ScNi<sub>2</sub>In<sub>2</sub> (space group P-3m1) by r²SCAN+rVV10, with independent particles → thin-film extinction coefficient (k) at λ = 193 nm 2.11, optical constant n of the film at a wavelength of 193 nm 0.96
Ca<sub>4</sub>S<sub>3</sub> (space group R-3m) by G₀W₀@r²SCAN → reduction in band dispersion at E<sub>F</sub> by G₀W₀ corrections to r²SCAN -24 %, occupied bandwidth from G₀W₀ on top of r²SCAN 2.35 eV, G_0W_0(r²SCAN) QP spectral weight Z at the Fermi energy 0.617
TaAl (space group P4/mmm), (201) surface by r2SCAN → work function 4.2 eV
MgMnTiS4 (space group Imma) by r2SCAN → rigidity modulus 24 GPa, tensile modulus 66 GPa
Cu<sub>2</sub>ZnGeTe<sub>2</sub>S<sub>2</sub>(-111) surface (space group P1) by r²SCAN+rVV10 (remark: may be polar) → surface energy γ 0.6 J m⁻²
As2 Er1 Ni4(210) slab (space group P4₂/mnm), nonmagnetic calculation by r2SCAN → work function 3.8 eV
Co<sub>19</sub>Si<sub>8</sub>B<sub>4</sub> (space group C2) by r2SCAN → calculated band gap 0.0 eV
TiTe<sub>3</sub> (space group P2<sub>1</sub>/m) by r²SCAN+rVV10 → calculated density 6.56 g/cc, energy above the lowest-energy combination of other phases 40 meV per atom, atomization energy per atom 3.69 eV atom⁻¹, density of states at the Fermi level 0.34 per eV per atom
LiMgAg4 (space group C2/m), (101) surface by r2SCAN → work function 4.1 eV
VSb3O7 (space group P-1) by PBEsol → average volume per atom 15 Å³ per atom
Ta5Se2 (space group I4/mmm) by r²SCAN+rVV10 → rigidity modulus 48 GPa, tensile modulus 122 GPa
Y4SbSe3 (space group R-3m), start: r²SCAN by G₀W₀@r²SCAN → hot-electron lifetime at 2 eV (G0W0) 4.6 fs, G0W0 electron inelastic mean free path at 2 eV 2.09 nm, τ<sub>h</sub> at 2 eV (G₀W₀) 11.1 fs, hot-hole inelastic mean free path λ<sub>h</sub> at 2 eV from one-shot GW 4.5 nm, G0W0 electron inelastic mean free path at 5 eV 0.7 nm
Hf<sub>2</sub>GaN(20-21) surface (space group P6<sub>3</sub>/mmc) by r2SCAN → surface energy γ 1.8 J m⁻²
Mg3MnO4 (space group I4/mmm) by r²SCAN+U → rigidity modulus 111 GPa, tensile modulus 271 GPa
CsSH (space group I4/m) by r²SCAN+rVV10 → calculated density 3.65 g/cc, energy above the lowest-energy combination of other phases -200 meV per atom, atomization energy per atom 3.03 eV atom⁻¹
Ba<sub>3</sub>Sn<sub>2</sub>P<sub>4</sub> (space group P2<sub>1</sub>/c) by r²SCAN+rVV10 → heat of formation -1.0 eV atom⁻¹
TlIn<sub>2</sub>GaSe<sub>4</sub> (space group I222) by r²SCAN+rVV10 → heat of formation -0.6 eV atom⁻¹
Heusler ScCu2Ga (space group Fm-3m) by r2SCAN → rigidity modulus 46 GPa, tensile modulus 122 GPa
HfS (space group Fm-3m) by r2SCAN → magnetic moment per atom 0.0 μB/atom
α-anhydrous cadmium sulfate by r²SCAN+rVV10 → average volume per atom 12 Å³ per atom; vs experiment: volume 12.12 Å³/atom (diffraction)
Zn<sub>3</sub>Se<sub>2</sub>S (space group Cc) by r2SCAN → average volume per atom 22 Å³ per atom
Y4GeS3 (space group R-3m) by r2SCAN → degree of current spin polarization (negative when minority-spin dominated) 0.00 %, lowest intraband plasma frequency over all polarization directions 2.74 eV, maximum plasma frequency over all directions 3.89 eV, ρλ product 26.1 10⁻¹⁶ Ω m², resistivity times electron mean free path along the axis where the product is smallest 21.5 10⁻¹⁶ Ω m², ρλ along the worst axis 45.6 10⁻¹⁶ Ω m²
Sc3PtCu2 (space group P-3m1), (10-13) surface by r2SCAN → surface energy γ 1.5 J m⁻²
BaSi<sub>6</sub>N<sub>8</sub> (space group Imm2) by r²SCAN+rVV10 → incompressibility 174 GPa